Computed values

RPBE run on indium monosulfide (space group Pnma, orthorhombic) finished: calculated electronic band gap = 0.00 eV; vs experimental value: InS (orthorhombic, Pnnm): band gap = 2.11 eV (single crystal, 10 K, optical absorption)
RPBE+SOC run on NaMoS3 (space group Pm-3m, cubic) finished: calculated electronic band gap = 0.00 eV